| Compound | Space group | System | Method | Remark | Result | measured |
|---|---|---|---|---|---|---|
| NbAl$_{2}$ | I4/mmm, #139 | at 6 GPa | PET-OMAD-S (machine-learned potential) | without LO-TO splitting | maximum zone-center phonon frequency (no LO-TO splitting) 341 1/cm | - |
| YScN$_{2}$ | C2/m, #12 | +1.6% uniaxial strain along [100], other dimensions held | PBEsol | without LO-TO splitting | maximum zone-center phonon frequency (no LO-TO splitting) 600 1/cm | - |
| InGaAl₂O₆ | Cm | (010) biaxial strain, ε_∥ = +3%, ε_⊥ = 0 | HSE06@PBE | - | calculated energy gap 4.01 eV | - |
| LiErV | P6$_{3}$mc, #186 | - | PBE | - | average volume per atom 21.1 Å³ per atom | - |
| NaKCl2 | R-3m | - | PBE | - | mass density 2.006 g/cc; mean nearest-neighbour distance 2.969 Å; lattice constant a 4.253 Å; c 21.08 Å; ⟨d⟩ from the K site to its 6 NNs 3.133 Å | Na0.5K0.5Cl (alloy, Fm-3m): density = 2.0368 g/cm³ (directly measured bulk density, includes Schottky defects) |
| NaTa$_{3}$O$_{8}$ | Pmmn, #59 | +2.4% uniaxial strain along [010], other dimensions held | HSE06@PBE | - | calculated energy gap 5.07 eV | - |
| ordered Ge$_{0.125}$Si$_{0.875}$ | P$\bar{4}$m2, #115 | -3% biaxial strain in the (001) plane | PET-MAD-S 1.6 (machine-learned potential) | - | average volume per atom 19.7 Å³ per atom | - |
| Cu2ZnSnS3Se | P1 | P1 order with 42% unlike pairs | r2SCAN | - | heat of formation -0.55 eV atom⁻¹ | - |
| Na10EuPb12 | I-43m | - | PBE+U | - | magnetic moment per atom 0.30 μB per atom | - |
| gray tin (Sn) | - | - | r2SCAN | - | lattice constant a 6.568 Å; mass density 5.565 g/cc; mean nearest-neighbour distance 2.844 Å; minimum first-shell coordination distance d$_{min}$ of Sn 2.844 Å; longest Sn–neighbour distance in the first coordination sphere 2.844 Å | a = 6.493 Å (diamond cubic (alpha)), density = 5.75 g/cm³ (grey, diamond, 298 K) |
| CaGa$_{2}$Si$_{2}$ | P4mm, #99 | - | PET-OMat-S (machine-learned potential) | - | heat of formation -0.05 eV atom⁻¹ | - |
| hcp Hf | P63/mmc | - | revPBE | - | density of states within about 0.2 eV of the Fermi energy 0.789 states/eV per atom; average v$_{F}$ 4.021 10⁵ m/s | - |
| CaH$_{2}$O$_{2}$ | - | isolated sheet, +1.5% biaxial strain in its plane | r2SCAN | - | strain energy 1.453 meV atom⁻¹; mean in-plane 2D stress (positive = tensile) 0.945 N/m | - |
| PtNiGeSi | Pm, #6 | +1.5% uniaxial strain along [010] | SCAN | - | calculated energy gap 0.00 eV | - |
| Mo₃ReS₄Se₄ | P3m1 | (0001) biaxial strain, ε_∥ = +2%, ε_⊥ = 0 | RPBE | doubtful | density of states within about 0.4 eV of the Fermi energy 0.291 states/eV per atom | - |
| LiRh2As | Fm-3m | at 12 GPa | PBEsol | - | lattice constant a 5.751 Å; mass density 10.05 g/cc; mean nearest-neighbour distance 2.490 Å; minimum first-shell coordination distance d$_{min}$ of As 2.490 Å; longest As–neighbour distance in the first coordination sphere 2.490 Å; relative volume change -5.355 % | - |
| Ti$_{3}$TaNb$_{4}$Ru$_{8}$ | P4mm, #99 | +0.5% biaxial strain in the (100) plane | r2SCAN | - | average volume per atom 15.4 Å³ per atom | - |
| MnCoNi$_{6}$ | C2/m, #12 | - | r2SCAN | - | density of states within about 0.2 eV of the Fermi energy 0.869 states/eV per atom; electron spin polarization in an energy window around E$_{F}$ -66.55 %; maximum spin magnetic moment on a single atom 3.649 μB | - |
| La2FeAlO6 | P4/mmm | at 10 GPa | vdW-DF-cx | - | density of states within about 0.2 eV of the Fermi energy 0.256 states/eV per atom; electron spin polarization in an energy window around E$_{F}$ -57.48 % | - |
| SiGe2C | P-4m2 | +1% uniaxial strain along [100] | optB88-vdW | - | calculated energy gap 0.00 eV | - |
| PbZrO$_{3}$ | Amm2, #38 | +1.6% biaxial strain in the (010) plane | PBE | - | calculated energy gap 2.70 eV | - |
| SnSi7Ge8 | Pm | - | PET-OMat-S (machine-learned potential) | - | bulk elastic modulus 68 GPa | - |
| PbBi$_{2}$RuO$_{6}$ | Pmm2, #25 | - | SCAN | - | calculated energy gap 0.00 eV | - |
| CsGeI2Br | Pmmm | +2% uniaxial strain along [100] | PBE0 | - | calculated energy gap 3.10 eV | - |
| KIrIn | F$\bar{4}$3m, #216 | - | PBE | - | mass density 7.274 g/cc; mean nearest-neighbour distance 2.950 Å; lattice constant a 6.812 Å; ⟨d⟩ from the Ir site to its 8 NNs 2.950 Å | - |
| SrMgO$_{2}$ | P4/mmm, #123 | - | AM05 | without LO-TO splitting | maximum zone-center phonon frequency (no LO-TO splitting) 476 1/cm | - |
| La$_{6}$Mn$_{23}$C | Fm$\bar{3}$m, #225 | - | PBE | - | lattice constant a 12.26 Å | - |
| Ag3NbS4 | P-43m | - | PET-MAD-S 1.6 (machine-learned potential) | - | heat of formation -0.58 eV atom⁻¹ | - |
| Zr$_{4}$Pt$_{3}$NiGe$_{4}$ | R3m, #160 | - | r2SCAN | - | calculated energy gap 0.98 eV | - |
| FeNiB$_{2}$ | Imma, #74 | +4.5% biaxial strain in the (001) plane | PBE | - | magnetic moment per atom 0.22 μB per atom | - |
| NaCdSb | Pnma, #62 | +0.8% biaxial strain in the (001) plane | MACE-MPA-0 (machine-learned potential) | without LO-TO splitting | maximum zone-center phonon frequency (no LO-TO splitting) 136 1/cm | - |
| YSc3In2N6 | Pmm2 | - | PBE | - | average electron effective mass 0.39 m₀ | - |